Computed values

At the DFT (LDA) level, a two-dimensional crystal of PbTiBr₆ (R3, no. 146) (2-layer-thick film) (remark: doubtful) shows an electron affinity of 5.5 eV.

According to CHGNet 0.3.0 (machine-learned potential), Ag₂Co₂AlGaO₆ (Pmm2, no. 25) (remark: not the ground state; doubtful: it relaxed to a cell whose proportions differ from the given one's by over 8%) has a bulk elastic modulus of 69 GPa.

According to DFT (LDA), ZnIn3Al6 (P1) (remark: doubtful) has an electronic DOS in a window of about ±0.4 eV centered on the Fermi energy of 0.402 states/eV per atom.

At the PET-OMat-S (machine-learned potential) level, Al substituting for Si (site 3 of 4) in Pt3PdSi4 (Pm) (1 in 16) shows a ΔE_sub of -0.8 eV.

According to DFT-PBEsol, TiMoN (I4₁md, no. 109) has a cell parameter a of 4.187 Å, a c lattice constant of 8.086 Å, a ρ_calc of 7.394 g/cm³, an avg. NN distance rNN of 2.036 Å and a shortest interatomic distance of 2.027 Å.

According to DFT-PBE, substitutional arsenic on the selenium site (site 4 of 10) in Cd₈Zn₃HgS₂Se₁₀ (P1, no. 1) (1 of 10 replaced) has a calculated maximum bandgap in the neighbourhood of the Fermi energy of 0.417 eV and a calculated E_LUMO − E_HOMO of 0.000 eV.

At the r²SCAN+D4 level, substitutional bismuth on the tellurium site (site 1 of 3) in a sheet of Sb₄S₃Te₃ (1 of 6 replaced) (remark: doubtful: it includes the strain energy of another functional's geometry) shows a ΔE_sub of 1.2 eV.

At the DFT (LDA) level, a neutral tantalum vacancy (next to 3 S and 4 Se) in PdTa₂S₃Se₃ (Cm, no. 8) (27 atoms/cell) shows an electronic DOS in a window of about ±0.4 eV centered on the Fermi energy of 0.243 states/eV per atom.

At the DFT-PBE level, substitutional antimony on the tin site (next to 4 Ge) in Sn₂SiGe₃ (P3m1, no. 156) (1 of 8 replaced) shows an electronic DOS in a window of about ±0.4 eV centered on the Fermi energy of 0.157 states/eV per atom.

According to BLYP, the (0001) surface of geikielite (MgTiO3) (R-3) (9.2 Å film) (remark: doubtful: it includes the strain energy of another functional's geometry) has a surface energy σ of 1.0 J/m².

According to DFT-PBEsol, a neutral As vacancy (site 4 of 5) in Ga4AlAs5 (Cm) (30-atom cell) (remark: doubtful) has a net spin magnetization integrated over the cell of 0.113 Bohr magnetons and a largest local magnetic moment (spin contribution) of 0.013 Bohr magnetons.

According to PET-OMat-S (machine-learned potential), ScAlCl6 (R-3) has a formation enthalpy of -1.9 eV per atom.

According to DFT-PBEsol, a Ba₃Sr(110) slab (Fm3̄m, no. 225) (film thickness 10.3 Å) has a calculated E_gap of 0.0 eV.

According to DFT-PBE, a neutral hafnium vacancy in HfTiN₂ (P4/mmm, no. 123) (32 atoms/cell) has an electronic DOS in a window of about ±0.4 eV centered on the Fermi energy of 0.375 states/eV per atom.

As measured, CO2 (Pa-3) has a volume of 14.82 Å³/atom (150 K, diffraction). At the MACE-MPA-0 (machine-learned potential) level, α-cristobalite-like CO₂ shows a volume per atom of 8 A^3/atom.

In the lab, CuTe (Pmmn) shows a = 3.15 Å (powder X-ray diffraction, on the paper's own axes) and a density of 7.1 g/cm³ (vulcanite, calculated from unit cell, X-ray). At the r²SCAN+D3(BJ) level, vulcanite CuTe (Pmmn) shows a cell parameter a of 3.235 Å, a unit cell dimension b of 3.961 Å, a c lattice constant of 7.015 Å, a ρ_calc of 7.062 g/cm³, an avg. NN distance rNN of 2.583 Å and an average layer spacing d_avg of 7.015 Å.

According to DFT-r2SCAN, La₂Ni₂I (P6̄m2, no. 187) has a calculated E_gap of 0.0 eV.

At the PBE+D3(BJ) level, Mg₂Zn₂SeTe₃ (Pm, no. 6) shows a volume per atom of 29 A^3/atom.

At the revPBE+D3(BJ) level, a neutral sulfur vacancy in demicheleite-(Cl) (BiSCl) (Pnma, no. 62) (vs. pure elements, 24 atoms/cell) (remark: doubtful: it includes the strain energy of another functional's geometry) shows a ΔEf of 1.9 eV.

According to SevenNet-0 (machine-learned potential), Na3AgLi4S4 (P-43m) has a volume per atom of 20 A^3/atom.

At the revPBE level, a neutral P-on-Al antisite (next to 3 N) in Al3N2P (P3m1) (24-atom cell, from the pure elements) (remark: doubtful: it includes the strain energy of another functional's geometry) shows a ΔEf of 4.4 eV.

According to DFT-r2SCAN, B31 RhGe has an electronic DOS in a window of about ±0.4 eV centered on the Fermi energy of 0.414 states/eV per atom.

At the HSE06@PBE level, an In₂GaAlP₄(112̄0) slab (P3m1, no. 156) (film thickness 10.1 Å) shows a calculated Eg^dir of 2.222 eV.

According to DFT-PBE, SrNi₂Ge₂ (I4/mmm, no. 139) has a volume per atom of 18 A^3/atom.